Within DD-RSH-CAM with spin-orbit coupling, In₂SiSe₄ (I222, No. 23) is found to have a calculated Eg^dir − Eg (DD-RSH-CAM) of 0.40 eV.

ZnNiCr₄S₈ (F4̄3m, No. 216) was studied in r2SCAN meta-GGA, where its calculated energy gap equals 0.33 eV.

Experimentally, LaBr3 (P63/m) has a band gap of 5.9 eV. Within HSE06 hybrid DFT, hexagonal LaBr₃ is found to have a calculated minimum vertical gap between the valence and conduction bands of 4.65 eV.

Within r²SCAN+rVV10, CsRbK₄P₂ (R3̄m, No. 166) is found to have a calculated minimum vertical gap between the valence and conduction bands of 1.78 eV.

V₂ClF₅ (Imm2, No. 44) was studied in a test of r²SCAN's magnetic order (no splitting calculated), where its average altermagnetic spin splitting (HSE06) equals 0.000 eV.

Within r²SCAN+U, SrCeScO₄ (Cmc2₁, No. 36) is found to have a volume per atom of 14.6 Å³ per atom.

LiBaPb₂MgF₉ (I4mm, No. 107) was studied in HSE06 hybrid DFT, where its volume per atom equals 13.7 Å³ per atom.

Within GGA-PBE, KCuTiS₃ (Cmcm, No. 63) is found to have a net spin moment of 0.00 μ_B/atom.

Within r²SCAN+rVV10, Cs3CuS2 (R-3c) is found to have a formation enthalpy of -1.10 eV/atom.

In experiments on Na4SiO4 (β (low temperature)), the density is 2.58 g/cm³. Within HSE06 hybrid DFT, Na₄SiO₄ (Cmcm, No. 63) is found to have a calculated minimum vertical gap between the valence and conduction bands of 4.80 eV, a density of 2.66 g/cm³ and an energy relative to competing phases of 72 meV/atom.

Within r2SCAN meta-GGA, Cs3InCl6 (F-43m) is found to have a bulk modulus K of 14 GPa.

Within r2SCAN meta-GGA, Hg₉Te₅ (P3m1, No. 156) is found to have a formation enthalpy of -0.09 eV/atom.

Within GGA-PBE, NaCa3VN4 (P-1) is found to have a calculated minimum vertical gap between the valence and conduction bands of 1.73 eV.

Within r²SCAN+U, RbFe2F7 (Pmc21) is found to have a calculated energy gap of 3.87 eV.

Th2IrS (R-3m) was studied in r2SCAN meta-GGA, where its net spin moment equals 0.00 μ_B/atom.

Within HSE06+D3, (C₂H₈N)₂(Br₂)Br₂ (C2/m, No. 12) is found to have a calculated energy gap of 3.35 eV.

Ba2MnNbO6 (I4/mmm) was studied in GGA-PBE, where its density equals 6.26 g/cm³ and its E_coh equals 5.96 eV/atom.

CsFe₂O₃Cl (R3m, No. 160) was studied in GGA-PBE, where its max. atomic moment equals 3.05 Bohr magnetons, its magnetic polarization J equals 0.00 T and its energy gain of the FM state over the most stable alternative spin configuration equals -687 meV per magnetic atom.

Within r²SCAN+U, AgFe(SO4)2 (C2/m) is found to have a formation enthalpy of -1.45 eV/atom.

Ag₂MoO₃(SeO₃) (P6₃, No. 173) was studied in r²SCAN+U, where its formation enthalpy equals -1.06 eV/atom.

NaMn4As3 (P4/mmm) was studied in GGA-PBE, where its net spin moment equals 0.00 μ_B/atom.

Within r2SCAN meta-GGA, AcCuSn (P6₃/mmc, No. 194) is found to have a bulk modulus K of 66 GPa.

Rb2SmScTe4 (R-3m) was studied in GGA-PBEsol, where its density equals 5.20 g/cm³.

Ba₂GdMoO₆ (C2/m, No. 12) was studied in r²SCAN+U, where its net spin moment equals 0.00 μ_B/atom.

LuCmO₃ (Cm, No. 8) was studied in r2SCAN meta-GGA, where its max. atomic moment equals 6.34 Bohr magnetons, its magnetic polarization J equals 0.00 T and its energy gain of the FM state over the most stable alternative spin configuration equals -20 meV per magnetic atom.

Within r2SCAN meta-GGA, NaTe (P4₂/mcm, No. 132) is found to have a volume per atom of 33.9 Å³ per atom.

La4Gd2Pb2C (I4/mmm) was studied in r²SCAN+rVV10, where its max. atomic moment equals 7.07 Bohr magnetons, its magnetic polarization J equals 0.00 T, its spin polarization ratio at the Fermi energy (absolute value) equals 0.0 % and its energy gain of the FM state over the most stable alternative spin configuration equals -30 meV per magnetic atom.

LiY2B6 (Pmma) was studied in r2SCAN meta-GGA, where its net spin moment equals 0.00 μ_B/atom.

KMn₄Sb₃ (P4/mmm, No. 123) was studied in r²SCAN+rVV10, where its volume per atom equals 26.0 Å³ per atom.

Sn₉Si₁₆O₃₀S₂₀ (C2, No. 5) was studied in r²SCAN+rVV10, where its modulus of elasticity in shear equals 17 GPa and its Young's modulus E equals 43 GPa.

Within the learned potential PET-MAD, at its own relaxed structure and not DFT's, MgZrRu₂ (Fm3̄m, No. 225) is found to have an equilibrium volume predicted by a machine-learned interatomic potential of 16.08 Å³ per atom, a formation energy ΔEf with structures relaxed and evaluated by a machine-learned interatomic potential of -0.370 eV/atom and a MLIP energy above competing phases (MLIP-relaxed structures) of 77 meV/atom.

BeMnAl₂O₆ (Pmn2₁, No. 31) was studied in r²SCAN+U, where its volume per atom equals 8.6 Å³ per atom.